DFT results

## the gas-phase dissociative ionization e⁻ + ZrCpH → ZrCp + H⁺ + 2 e⁻
CCSD(T)//ωB97X-D3(BJ) results
remark: not checked against measurements; a ground state's spin is unsure
thermochemical threshold at 0 K: 16.87 eV

## ZrO₂ in the orthorhombic Pbcn structure with 25% Sn substitution on the cation sublattice, unstressed, disorder represented by a single Zr₂₄Sn₈O₆₄ quasirandom cell
r²SCAN+rVV10 results
remark: not checked against measurements
shortest edge length of the pseudo-cubic unit cell: 4.956 Å
bpc (apc ≤ bpc ≤ cpc): 5.199 Å
longest pseudocubic lattice parameter: 5.667 Å

## KRh₂P₂ (I4/mmm)
r2SCAN meta-GGA results
lattice constant a: 3.902 Å
cell parameter along the c axis: 13.152 Å
measured: a = 3.884, c = 12.986 Å (diffraction)

## OH-terminated amorphous InGaZnO₄ (6.9 OH nm⁻²), reaction MoO2Cl2 → MoO2Cl* + Cl* at a full inhibitor layer of butanethiol (bound by BuSH + OH* → C4H9S* + H2O; 5.2 per nm²), less one molecule per cell,, supercell area 1.16 nm², p_gas = 10 Pa
transition-state theory on rev-vdW-DF2//r²SCAN+rVV10 results
remark: not checked against measurements; from a constrained structure, not a true saddle; one patch of a glass that a learned potential made; the product can fall back, so it assumes a further step that takes 1 s; the slab has a lower form; the top may be a constrained point on the way into the layer; with estimated vibrations
log10(net TOF / s⁻¹) at 250 °C, without competing reactions: -6.4
log10(net TOF / s⁻¹) at 400 °C, without competing reactions: -7.9
log10(net TOF / s⁻¹) at 550 °C, without competing reactions: -8.8

## formerly bare TiN(100) after exchanging 1.4 N per nm² for O at 2 O per N, 0.71 nm² supercell
r²SCAN+rVV10 results
remark: a rebuilt layer, which a real surface needn't reach; from a provisional projection
back-bond strength as mean ICOHP before modification, Ti–N bonds that stay intact at surface Ti bonding to 1 added O: -3.42 eV
final-state average ICOHP of the unbroken back bonds to N of surface Ti atoms having 1 added O neighbours: -3.67 eV

## carbon (Fd3̄m), Cu_C, -1 charge state with 2 unpaired e⁻, excluding scattering by free carriers
PBEsol (partly with r²SCAN force constants) + T-matrix and Boltzmann transport results
remark: the same calculation in r2SCAN missed its lab check on dopants that give free carriers; leaves out scattering by the defect's spin or reorientation; rough, as it's largely extrapolated to long waves; rough, as its spin state depends on the k-points
lattice thermal conductivity at room temperature for a defect concentration of 1 × 10²¹ cm⁻³: 110 W/(m·K)

## a-InGaZnO (In:Ga:Zn = 1:3:2), Zn atom (bonded to 4 O; 3.66 Å from the defect) at an O vacancy holding one H (charge +1; as H on metal; the missing O was bonded to 1 In, 1 Ga and 1 Zn; nearest metals Zn at 1.8 Å, In at 2.2 Å, Ga at 2.7 Å, Zn at 3.3 Å and Zn at 3.7 Å)
r2SCAN meta-GGA results
remark: such values missed their lab check; a learned potential made the glass
C_Q(⁶⁷Zn): 18.8 MHz
EFG tensor asymmetry: 0.44

## the reaction CH2NH2* → CH2* + NH2* on Al/Sc-terminated Al3Sc(111)
optB88-vdW//rev-vdW-DF2 results
remark: not checked against measurements
reaction energy with each species adsorbed separately: -1.15 eV

## diamond cubic Si (Fd-3m), interstitial Si, charge +1, spin 1/2, about C3v symmetry, nucleus: Si with 6 Si at 2.41 to 2.53 Å, part of the defect and with the most spin
HSE06 hybrid DFT results
remark: this charge is never the stable one
integrated spin magnetization in the atom's Voronoi volume: 0.248 electrons
s-projected spin magnetization within the atom's PAW sphere: 0.011 electrons
Np↑ − Np↓ in the atom's PAW sphere: 0.087 electrons
d-projected spin magnetization within the atom's PAW sphere: 0.006 electrons

## clean GaN(11-20), reaction H2O(g) → OH* + H* (dissociative adsorption; OH goes to the Ga atom and H to the N atom) at two bonded surface atoms (bare Ga and bare N), 1.14 nm² cell
HSE06-D3(BJ)//r²SCAN+rVV10 results
remark: not checked against measurements
E_ads of the unreacted molecule (negative = bound): -1.51 eV
ΔE_rxn from the separated reactants to the product: -1.66 eV

## a proton bound to O at the head-to-tail 90° domain wall on (011) in polar orthorhombic (Pca21) HfO2, a twin that exchanges b and c, by the operation (a,c,b), charge +1, defect at (0.25, 0.75, 0.25) of the non-polar parent's cell, O site 3-fold in one domain and 4-fold in the other, one defect per 74 Å² of wall
r²SCAN+rVV10 results
remark: the proton changes its anion as the wall passes; the defect changes its form as the wall passes
shortest bond length of H at its most favourable position at the domain wall: 0.97 Å
q_Bader(H) at the most stable domain-wall site: 0.57 e

## hydroxylated bixbyite Y2O3(111), with 3.1 bridging OH per nm², C atom (in C3H9Si; bonded to 3 H and Si; one of 3 alike) of the adsorbed product of the step O-H* + SiMe3(NMe2) → O-SiMe3* + HNMe2, coverage 0.52 per nm²
r²SCAN on r²SCAN+rVV10 geometries results
remark: the product may have lower forms
Bader atomic charge q(C) in the electronic ground state: -0.70 e
Bader charge of C with the core hole (hole charge included): -1.39 e
change in adsorbate Bader electron population from the ground state to the core-hole state (overestimates electron transfer): 0.10
spread of initial-state C 1s binding-energy shifts over like sites (maximum minus minimum): 0.44 eV

## isolated Sc⁰–Xe⁰ atom pair, lowest electronic state found, positive when Xe carries the partial positive charge
scalar-relativistic r²SCAN results
electric dipole moment at an internuclear distance of 2 Å: 1.86 D
electric dipole moment at an internuclear distance of 2.2 Å: 2.55 D
electric dipole moment at an internuclear distance of 2.4 Å: 3.06 D
electric dipole moment at an internuclear distance of 2.6 Å: 3.22 D
electric dipole moment at an internuclear distance of 2.8 Å: 3.10 D
electric dipole moment at an internuclear distance of 3 Å: 2.80 D

## dissociation AlH(acac)* → AlH* + acac* on the Al/Rh-terminated RhAl(110) surface, acac: acetylacetonate
harmonic transition-state theory on optB88-vdW//rev-vdW-DF2 results
remark: the same calculation in rev-vdW-DF2 missed its lab check on barriers; the saddle has no imaginary mode on a rigid slab; DFT didn't follow the whole path
log10(kf/s⁻¹) at 200 °C: -9.2
log10(kf/s⁻¹) at 300 °C: -5.7
log10(kf/s⁻¹) at 400 °C: -3.2
log10 of the reverse rate coefficient in s⁻¹ per surface site at 300 °C, for unit coverages of the reacting species: 8.3

## SiO₂ (amorphous, Si:OH = 6:1, model formula Si₃₆O₇₅H₆), one NH3 molecule
transition-state theory on rev-vdW-DF2 on r²SCAN+rVV10 geometries results
remark: not checked against measurements; the glass is a bond-switching model; uncertain by an order of magnitude or more; a real film may be far more permeable; in some cells what the saddle joins is unconfirmed, or the barrier is only a lower bound for its path, or a lower path may be missing, or one of the path's saddles is unconfirmed, so the barrier may be too low
log10 P (P in mol m⁻¹ s⁻¹ Pa⁻¹, dilute gas, 200 °C, median of 5 cells): -21.3
log10 P (P in mol m⁻¹ s⁻¹ Pa⁻¹, dilute gas, 400 °C, median of 5 cells): -19.5

## the gas-phase dissociative electron attachment e⁻ + AlH2(OMe) → AlH(OMe) + H⁻
CCSD(T)//ωB97X-D3(BJ) results
remark: not checked against measurements
thermochemical threshold at 0 K: 2.88 eV

## gaseous Co(NH2)2, name: diamidocobalt
CCSD(T)//ωB97X-D3(BJ) results
remark: not checked against measurements; spin-contaminated; not a one-electron transition, so may not be a spectrum's first strong band
vertical electron affinity EA_v: 0.92 eV

## amorphous TiO2 with 4.1 OH per nm², full inhibitor layer of acetylacetone (enol) (bound by Hacac + OH* → C5H7O2* + H2O), 1.46 nm² cell, 2.0 molecules per nm²
r²SCAN+rVV10 results
remark: one patch of a glass that a learned potential made; sensitive to the site
mean O–Ti bond distance between adsorbate and surface: 2.01 Å
average Bader charge on each molecule's largest adsorbed fragment: -0.61 e
change in cell dipole moment relative to the uninhibited surface, positive with the positive end outward: 1.49 e Å

## bond scission of adsorbed SiHCl₂ that gives SiCl₂* and H* on iridium (111)
harmonic transition-state theory on optB88-vdW//rev-vdW-DF2 results
remark: the same calculation in rev-vdW-DF2 missed its lab check on barriers; the saddle is mainly another motion than the bond's breaking
log10(kf/s⁻¹) at 200 °C: 11.0
log10(kf/s⁻¹) at 300 °C: 11.2
log10(kf/s⁻¹) at 400 °C: 11.4
log10 of the reverse rate coefficient in s⁻¹ per surface site at 300 °C, for unit coverages of the reacting species: 3.9

## bare RuAl (110) substrate, Br atom (bonded to 2 Ru and Al of the surface; one of 2 alike) of reacted SiBr4 (split into BrSi (on Ru), 2 × Br (on Al and Ru) and Br (on Ru)), areal coverage of 1.00 per square nanometer
r²SCAN ΔSCF on r²SCAN+rVV10 geometries results
remark: not checked against measurements; other products may be lower
Br 3d5/2 binding energy shift relative to Br bonded to Si in gas-phase SiBr₄ (work function of the adsorbate-free surface added): -2.77 eV
Br 3d5/2 binding-energy shift excluding final-state relaxation, relative to Br bound to Si in gaseous SiBr₄ and aligned to the vacuum level by adding the adsorbate-free work function: 0.17 eV
final-state contribution to the Br 3d5/2 core-level shift relative to Br bonded to Si in gas-phase SiBr₄, with the work function of the adsorbate-free surface added: -2.94 eV

## a 6-atom In cluster on a free monolayer of MoS2, with one top S in 16 missing, unreacted with the surface
rev-vdW-DF2 results
remark: the same calculation in r2SCAN+rVV10 missed its lab check; a larger cell may hold a lower, longer shape; the flat form isn't level
energy of the heaped or upright form less the flat-lying form: 0.11 eV

## dissociation of adsorbed NH₃ into adsorbed NH₂ and H on Mo(110) with 1.7 preadsorbed ethylbenzene molecules per nm², 1.75 nm² cell, PhEt: ethylbenzene
harmonic transition-state theory on r²SCAN+rVV10//rev-vdW-DF2 results
remark: the same calculation in rev-vdW-DF2 missed its lab check on clean surfaces' barriers; the search may have missed a lower arrangement of the layer
log10(kf/s⁻¹) at 200 °C: 6.7
log10(kf/s⁻¹) at 300 °C: 7.7
log10(kf/s⁻¹) at 400 °C: 8.4
log10 of the reverse rate coefficient in s⁻¹ per surface site at 300 °C, for unit coverages of the reacting species: -1.9

## methyl-functionalized amorphous SiO₂ (model of SiOCH) with 2.8 Si-CH₃/nm² and 1.4 OH/nm², methoxytrimethylsilane adsorbed, surface cell area 1.45 nm²
transition-state theory on HSE06-D3(BJ)//r²SCAN+rVV10 results
remark: not checked against measurements; one patch of a glass that a learned potential made; the slab may have a lower form
Arrhenius Ea for molecular desorption at 250 °C: 0.87 eV
lg(k_des/s⁻¹), molecular desorption, T = 150 °C: 7.8
lg(k_des/s⁻¹), molecular desorption, T = 250 °C: 9.8
lg(k_des/s⁻¹), molecular desorption, T = 350 °C: 11.2
lg(k_des/s⁻¹), molecular desorption, T = 450 °C: 12.1

## wurtzite AlN with 4.17% Ca on the cation sublattice and 4.17% O on the anion sublattice, unstressed, disorder represented by a single Al₄₆Ca₂N₄₆O₂ quasirandom cell
r²SCAN+rVV10 results
ρ: 3.265 g/cm³
effective polar phonon frequency perpendicular to the c axis: 659 cm^-1
ω_eff,∥ of the polar phonons (∥ c): 591 cm^-1